crystal & space group & case & functional & remark & result & observed \\
\hline
Pd4Cu3Ge & I4/mmm, #139 & - & GGA-PBEsol & - & average volume per atom 13.3 Å³/atom & - \\
Cu4S3 & I41/amd, #141 & - & r²SCAN & - & formation enthalpy -0.14 eV/atom & - \\
LaFeSnN & P4/nmm & spins alternating (001) planes & HSE & - & magnetization M 0.00 μB/atom & - \\
PdCo4 & I4/m & - & PET-OMat-S (machine-learned potential) & - & average volume per atom 11.9 Å³/atom & - \\
Sc3Ni2Al & P4/mmm, #123 & - & HSE & doubtful & elastic modulus C11 183.5 GPa; elastic modulus C12 51.96 GPa & - \\
ordered Zn0.5Cd0.5Te & P-4m2, #115 & uniaxial ε_[110] = +3%, ε_⊥ = 0 & r2SCAN-L & - & conduction-band effective mass 0.09 m₀ & - \\
AuPd3 & Cmmm, #65 & at 1.5 gigapascals & r²SCAN & - & density of states N(E) averaged over approximately E_F ± 0.2 eV 1.395 states/eV per atom; mean Fermi speed 2.790 10⁵ m/s & - \\
TaAsP & P2/c, #13 & uniaxial ε_[010] = +1.6%, ε_⊥ = 0 & r²SCAN & - & mean nearest-neighbour distance 2.525 Å; minimum first-shell distance around P 2.250 Å; distance from P to its farthest first-shell neighbor 3.002 Å & - \\
Zr5Pt3 & P-4m2, #115 & - & GGA-PBEsol & - & average volume per atom 18.6 Å³/atom & - \\
Fe3PtPdNi7 & Pmmm & +5.4% shear strain between [010] and [001] & PBEsol+DMFT & - & long-time d-shell moment in the paramagnet (maximum over sites) 2.697 μ_B; largest unscreened (instantaneous) d-shell local moment 2.873 μ_B & - \\
W5Ge3 & I4/mcm, #140 & ε_biax = -2% in the (001) plane & GGA-PBEsol & - & density of states N(E) averaged over approximately E_F ± 0.4 eV 0.642 states/eV per atom; strain energy 18.14 meV atom⁻¹; mean in-plane stress (negative in compression) -9.375 GPa & - \\
titanium monoantimonide & P213, #198 & using the ZrSb cell parameters & GGA-PBEsol & - & density of states N(E) averaged over approximately E_F ± 0.2 eV 0.693 states/eV per atom; Voigt–Reuss–Hill shear modulus 36.28 GPa; Young's modulus E in the Hill approximation 89.20 GPa; elastic modulus C11 116.7 GPa; elastic modulus C12 24.04 GPa; elastic modulus C44 30.78 GPa & - \\
W2CoPt2Ni & P4mm, #99 & using the Fe2CoPt2Ni cell parameters & PBEsol+DMFT & - & long-time d-shell moment in the paramagnet (maximum over sites) 1.224 μ_B; largest unscreened (instantaneous) d-shell local moment 1.693 μ_B; m*/m_band 2.884 & - \\
yttrium zirconate pyrochlore & - & uniaxial ε_[001] = +3.6%, ε_⊥ = 0 & GGA-PBEsol & - & strain energy 15.42 meV atom⁻¹; uniaxial tensile stress (negative in compression) 10.60 GPa & - \\
BaCuAlH6 & F-43m & - & GGA-PBEsol & - & average volume per atom 11.3 Å³/atom & - \\
Co7Pt & Fm-3m, #225 & (001) biaxial strain, ε_∥ = +3%, ε_⊥ = 0 & GGA-PBEsol & - & mean nearest-neighbour distance 2.549 Å; minimum first-shell distance around Pt 2.549 Å; distance from Pt to its farthest first-shell neighbor 2.586 Å & - \\
LaInBi2 & P6/mmm, #191 & - & r²SCAN & - & average volume per atom 32.4 Å³/atom & - \\
ordered ZnS0.125Se0.875 & P3m1, #156 & - & mBJ & - & conduction-band effective mass 0.20 m₀ & - \\
C2H5N3O3 & Cc, #9 & at 2 gigapascals & LDA & - & calculated VBM–CBM gap 2.98 eV & - \\
Hf2ZrN & Cmmm, #65 & - & GGA-PBEsol & - & density of states N(E) averaged over approximately E_F ± 0.2 eV 0.443 states/eV per atom; mean Fermi speed 4.079 10⁵ m/s; Voigt–Reuss–Hill shear modulus 71.73 GPa; Young's modulus E in the Hill approximation 184.6 GPa; Poisson's ratio (Hill) 0.287; polycrystalline longitudinal elastic wave velocity v_l 4.639 km/s & - \\
Ti3FePdNi3 & P4mm & - & GGA-PBEsol & - & density 7.744 g/cm³; mean nearest-neighbour distance 2.569 Å; unit cell dimension a 2.697 Å; length of lattice vector c 14.21 Å; mean Ti-site bond distance (CN = 12) 2.647 Å & - \\
C10H8N2 & P21/c, #14 & under uniaxial strain of +1% in the [001] direction & rSCAN & doubtful & reciprocal of the direction-averaged inverse hole effective mass 4.467 m₀ & - \\
La4AsPTe2 & Pmm2, #25 & - & optB88-vdW & - & density of states N(E) averaged over approximately E_F ± 0.2 eV 0.328 states/eV per atom & - \\
chalcopyrite CuGaSe2 & I-42d & +1.6% biaxial strain in the (110) plane & GGA-PBEsol & - & average volume per atom 22.1 Å³/atom & unstrained CuGaSe2 (I-42d): volume 21.76 Å³/atom (293 K, diffraction) \\